First-principles data

| Formula | Space group | Case | Method | Result | measured |
|---|---|---|---|---|---|
| yttrium scandium gallium nitride YScGaN3 | No. 44 | at 2.5 GPa | GGA-PBEsol | orientationally averaged effective hole mass (harmonic average) 0.574 m_e | - |
| Sc2IrNi2Pt | C2/c | - | GGA-PBEsol | computed band gap Eg 0.00 eV | - |
| Nb2Co2Al intermetallic | No. 71 | - | r²SCAN | near-Fermi-level density of states (DOS, window half-width ≈ 0.2 eV) 0.939 states/eV per atom | - |
| ZrOsCoGa | F-43m | on the lattice of ZrFeCoGa | GGA-PBEsol | elastic stiffness constant C44 128.3 GPa; maximum spin magnetic moment on a single atom 0.000 Bohr magnetons; VRH Poisson's ratio 0.343; longitudinal wave velocity of the polycrystalline aggregate 6.011 km s⁻¹; transverse acoustic velocity vT in polycrystalline form 2.937 km s⁻¹; Debye temperature derived from elastic moduli 415.5 K | - |
| K2PdMg2Cl8 | C2/m | - | r²SCAN | formation enthalpy -1.80 eV/atom | - |
| C4H12F4O2Te2Ge2 | P-1 | at 4.5 GPa | SG4 | average electron effective mass 0.70 m_e | - |
| Cu2AuGaSe4 | I-42m | -1% biaxial strain in the (100) plane | PBEsol+DMFT | maximum dynamically screened moment of a d shell in the paramagnetic state 0.015 Bohr magnetons; largest equal-time local magnetic moment of any d shell 0.375 Bohr magnetons; quasiparticle mass enhancement 1.004 | - |
| InBr | Cmcm | - | GGA-PBEsol | lattice parameter along the a axis 4.468 Å; b-axis length 11.99 Å; unit-cell parameter c 4.479 Å; ρ 5.389 g/cm3; average nearest-neighbor distance 2.981 Å; d_min(Br–first shell) 2.981 Å | a = 4.46, b = 12.39, c = 4.73 Å (diffraction, on the paper's own axes), density = 4.96 g/cm³ (orthorhombic, 298 K) |